DFT results

When unstrained NaAlSe2 (C2/c) is measured, the volume is 24.88 Å³/atom (diffraction). Within GGA-PBEsol, NaAlSe2 (C2) (+2.4% uniaxial strain along [010]) is found to have a volume of 37.3 Å³ per atom. Ti₃Al₃Si₂C₄ (P3̄m1, trigonal) was studied in PET-OMat-S (machine-learned potential), where its volume equals 12.1 Å³ per atom. Within HSE, TiMo₂Si₂C₅ (R3m, rhombohedral) (+1% biaxial strain in the (0001) plane) is found to have a volume of 11.8 Å³ per atom. In₃BP₃Sb (Amm2, orthorhombic) was studied in r²SCAN, where its volume equals 23.8 Å³ per atom. Sc₃HfCu₂ (P4/mmm, tetragonal) was studied in optPBE-vdW, where its volume equals 19.2 Å³ per atom. Within GGA-PBEsol, Rh₂Ga₂Sn (P3̄m1, trigonal) is found to have a volume of 16.8 Å³ per atom. BaLuO₆Br (P312, trigonal) was studied in r²SCAN, where its volume equals 15.7 Å³ per atom. NbRuIrCo (Pmmm, orthorhombic) (at 6 GPa) was studied in HSE, where its volume equals 13.3 Å³ per atom. TaRhFe (P6₃/mmc, hexagonal) was studied in r²SCAN, where its volume equals 13.7 Å³ per atom. Hg2Mg2Se3Te (P-4m2) (+1.6% biaxial strain in the (100) plane) was studied in GGA-PBEsol, where its volume equals 29.3 Å³ per atom. Within PET-OMat-S+D3(BJ) (machine-learned potential), InAl₂As₃ (Imm2, orthorhombic) is found to have a volume of 24.5 Å³ per atom. In experiments on unstrained PtTe2 (P-3m1), the volume is 24.43 Å³/atom (diffraction). 1T-platinum ditelluride (+0.5% uniaxial strain along [11-20]) was studied in r²SCAN, where its volume equals 26.1 Å³ per atom. As measured, NbPt2 (Immm) has a volume of 15.60 Å³/atom (diffraction). NbPt₂ (Immm, orthorhombic) was studied in MS-PBEl, where its volume equals 15.5 Å³ per atom. Within SCAN, HfSe (I4₁md, tetragonal) is found to have a volume of 19.0 Å³ per atom. Within r²SCAN, In₄PBi₂Sb (P4̄m2, tetragonal) is found to have a volume of 34.2 Å³ per atom. Within optB88-vdW, Zr₄N₃ (Cmmm, orthorhombic) is found to have a volume of 13.9 Å³ per atom.